Formula	Space group	System	Theory	Remark	Result	expt.
Sr6In2O	Fm-3m	-	hybrid DFT (HSE06)	-	formation enthalpy -0.79 eV atom⁻¹	-
Ge3Bi2Te6	R3m	-	HSE12	-	average DOS within approximately ±0.4 eV of the Fermi level 0.167 states/eV per atom	-
Cs3ReH6	Fm-3m	-	DFT (r2SCAN)	-	cell length a 9.287 angstrom; ρ 4.900 g/cm^3; ⟨dNN⟩ 2.198 angstrom	-
LuCu6S8	Fm-3m	-	SevenNet-l3i5 (machine-learned potential)	-	compression modulus 73 GPa	-
Ga2Al2NSb3	P3m1	-	hybrid DFT (HSE06)	doubtful: it includes the strain energy of another functional's geometry	formation enthalpy 0.01 eV atom⁻¹	-
LaPt12B6	R-3m	-	DFT-PBEsol	-	ρ 16.18 g/cm^3; ⟨dNN⟩ 2.243 angstrom; cell length a 10.61 angstrom; lattice constant c 8.036 angstrom; mean distance between the Pt site and its first-shell neighbors 2.282 angstrom	-
Al4Te3S3	Cm	-	vdW-DF-C09	-	formation enthalpy -0.83 eV atom⁻¹	-
C2N2	Pbca	+2% biaxial strain in the (001) plane	evGW@r2SCAN	-	calculated Eg^dir 10.11 eV	-
Co2PdSi2	P4/mbm	-1.2% biaxial strain in the (100) plane	DFT (r2SCAN)	-	average DOS within approximately ±0.2 eV of the Fermi level 0.503 states/eV per atom; energy relative to the unstrained structure 4.259 meV atom⁻¹; direction-averaged in-plane stress σip (positive for tension) -5.036 GPa	-
BaAu2Si	R3m	-	HISS	-	average DOS within approximately ±0.2 eV of the Fermi level 0.391 states/eV per atom; avg. Fermi velocity vF 6.476 10⁵ m/s	-
CdIr2Ga2	P4/mbm	-	optB88-vdW	-	average DOS within approximately ±0.2 eV of the Fermi level 0.266 states/eV per atom	-
IrAl8	I4/mmm	at 5 GPa	mBEEF	-	V/N 14.5 A^3/atom	-
CdCrSi4O10	P4/ncc	on the lattice of MgCrSi4O10	LDA+U	-	net spin moment 0.25 Bohr magnetons per atom	-
W3Ti2Si2C7	R3m	+1% uniaxial strain along [0001]	PET-OMat-S (machine-learned potential)	-	V/N 12.4 A^3/atom	-
K2CdSnI6	R3	+1% biaxial strain in the (0001) plane	DFT-PBEsol	-	V/N 41.4 A^3/atom	-
AgCu8	I4/mmm	-	GFN1-xTB (tight binding)	-	V/N 14.6 A^3/atom	-
BaCdH4F8	F222	-	SevenNet-0+D3(BJ) (machine-learned potential)	-	formation enthalpy -2.26 eV atom⁻¹	-
W5Ge3	I4/mcm	-1% biaxial strain in the (001) plane	DFT-PBEsol	-	average DOS within approximately ±0.4 eV of the Fermi level 0.631 states/eV per atom; energy relative to the unstrained structure 4.694 meV atom⁻¹; direction-averaged in-plane stress σip (positive for tension) -4.697 GPa	-
MnPd2Li	Fm-3m	-	WC	-	net spin moment 1.11 Bohr magnetons per atom	-
MnSe2	P-3m1	spins parallel	rev-vdW-DF2	-	V/N 19.9 A^3/atom	MnSe2 (Pa-3): volume = 22.02 Å³/atom (diffraction)
W3MnSe8	R-3m	-	OFR2	-	net spin moment 0.17 Bohr magnetons per atom	-
HgZnO2	R-3m	-1.6% biaxial strain in the (10-10) plane	SevenNet-0 (machine-learned potential)	doubtful: a label or description may not fit the structure that was computed	V/N 14.0 A^3/atom	-
Zr4RhCo	I422	-	DFT-PBEsol	-	formation enthalpy -0.42 eV atom⁻¹	-
Mg2AgO6Br	R3	on the lattice of Mg2AgO6I	PBEsol+D3(BJ)	-	average DOS within approximately ±0.2 eV of the Fermi level 0.892 states/eV per atom	-